NaAgSe [P63/mmc, No. 194] | hybrid DFT (HSE06) | density ρ 5.100 g/cc | average nearest-neighbor distance ⟨d_NN⟩ 2.816 Å | lattice constant a 4.503 Å | c-axis length 7.780 Å | mean Na-site bond distance (CN = 12) 3.247 Å
LaN2 [C2/c] | SevenNet-0 (machine-learned potential) | compression modulus 110 GPa
Sr2ZrTiO6 [C2/m], +0.8% biaxial strain in the (001) plane | DFT (r2SCAN) | longest Sr bond length in the first coordination shell 2.672 Å | lattice strain perpendicular to the (001) planes -0.574 %
Cu2O [Fm-3m, No. 225] | DFT-PBEsol | cell volume per atom 10.8 A^3/atom [experiment: Cu2O (Pn-3m): volume = 12.96 Å³/atom (diffraction)]
TiWSi [P4/nmm, No. 129] | DFT-PBEsol | calculated energy gap 0.00 eV
Ti2Se [P63/mmc, No. 194] | DFT (r2SCAN) (remark: without LO-TO splitting) | highest phonon wavenumber at q = 0 (without LO–TO splitting) 334 cm-1
FrOsF6 [R-3m] | DFT (r2SCAN) (remark: doubtful) | electron band mass 5.92 m₀
TaCu [P-6m2] | hybrid DFT (HSE06) | mean density of states in a window of roughly ±0.2 eV centred on E_F 0.489 states/eV per atom | ⟨v_F⟩ 6.143 10⁵ m/s | G_Hill 57.45 GPa | Hill-averaged Young's modulus 153.8 GPa | second-order elastic constant C11 262.7 GPa | second-order elastic constant C12 166.4 GPa
Hf3ZrCN3 [Pm-3m], +1.6% biaxial strain in the (110) plane | DFT (r2SCAN) | mean density of states in a window of roughly ±0.2 eV centred on E_F 0.276 states/eV per atom | energy relative to the unstrained structure 10.64 meV/atom | average in-plane stress (tensile positive) 8.657 GPa
Au2SbAsS4 [P1, No. 1], (010) in-plane biaxial strain of -1% | PBEsol+D3(BJ) | calculated energy gap 0.96 eV
NbIrPb [F-43m, No. 216] | DFT (LDA) | heat of formation -0.17 eV per atom
V4ZnC2Sb [P-6m2, No. 187] | DFT (r2SCAN) | cell volume per atom 12.7 A^3/atom
InAlO3 [R3m, No. 160] | r²SCAN+rVV10 (remark: doubtful) | hole conductivity effective mass (directional harmonic mean) 1.494 m₀
GaAl2N2P [P3m1, No. 156] | SCAN (remark: doubtful: it includes the strain energy of another functional's geometry) | heat of formation -0.73 eV per atom
SrPb3Te4 [Cmmm, No. 65] | PET-OMat-S (machine-learned potential) | heat of formation -0.74 eV per atom
delafossite PdCoO2 [R-3m], +1.2% shear strain between [11-20] and [1-100] | DFT-PBEsol | resistivity ρ at 300 K 4.4 μΩ-cm [experiment: unstrained PdCoO2 (R-3m): resistivity = 1070 μΩ cm (single crystal, along c, 300 K)]
SiC [Cmmm], +0.8% biaxial strain in the (001) plane | r²SCAN+D3(BJ) (remark: without LO-TO splitting) | highest phonon wavenumber at q = 0 (without LO–TO splitting) 1431 cm-1 [experiment: unstrained SiC (3-layer polytype, F-43m): highest zone-centre phonon = 795 cm⁻¹ (Raman)]
orthorhombic LaTaO4, (010) in-plane biaxial strain of -2.4% | HSE06+BSE (remark: doubtful) | lowest direct exciton binding energy 0.453 eV | refractive index at 589 nm including excitonic effects 2.240
Y2ZnIn [P4/mmm, No. 123] | PBEsol+SOC (remark: doubtful: it includes the strain energy of another functional's geometry) | heat of formation -0.47 eV per atom
In4BiSb3 [P-43m] | DFT-PBEsol | transverse elastic wave velocity in the polycrystal 1.761 km/s | θ_D from the mean sound velocity 178.3 K
GaPOS3 [P1, No. 1] | DFT (LDA) (remark: doubtful: it includes the strain energy of another functional's geometry) | heat of formation -0.94 eV per atom
BiTeF [P3m1, No. 156], ε_[11-20] = +0.8%, uniaxial | DFT (LDA) (remark: doubtful: it relaxed to a cell whose proportions differ from the given one's by over 8%; without LO-TO splitting) | highest phonon wavenumber at q = 0 (without LO–TO splitting) 192 cm-1
B1 ScS, ε_[110] = +1.2%, uniaxial | DFT (LDA) | mean density of states in a window of roughly ±0.2 eV centred on E_F 0.483 states/eV per atom | ⟨v_F⟩ 7.743 10⁵ m/s | energy relative to the unstrained structure 1.036 meV/atom | tension-positive uniaxial stress 1.590 GPa
Ti3HfC2N2 [Cmmm, No. 65] | r²SCAN-L | heat of formation -1.46 eV per atom
rhombohedral LaGaO3 [R-3c, No. 167] | DFT-PBEsol | cell volume per atom 11.7 A^3/atom [experiment: volume = 11.91 Å³/atom (diffraction)]
Sc2CdIn [Fm-3m, No. 225] | AM05 | heat of formation -0.42 eV per atom
Cs2NaLuI6 [Fm-3m] | DFT-PBEsol | calculated direct band gap 3.306 eV
antiperovskite Mn3HgN [Pm-3m] | MS2 (remark: not the ground state) | heat of formation -0.24 eV per atom
rhombohedral As2Te3 | HISS | calculated energy gap 0.59 eV [experiment: As2Te3 (C2/m): band gap = 1.0 eV (298 K)]
CuNbO3 [C2/m, No. 12], (100) in-plane biaxial strain of +3%, no out-of-plane cell relaxation | DFT-PBEsol (remark: without LO-TO splitting) | highest phonon wavenumber at q = 0 (without LO–TO splitting) 857 cm-1
InAlB2P4 [Pmm2, No. 25], external pressure of 5 GPa | hybrid DFT (HSE06) | longest B bond length in the first coordination shell 2.051 Å | relative change in volume ΔV/V_0 -4.078 %
Sc3As2S [Immm, No. 71] | HISS | cell volume per atom 19.4 A^3/atom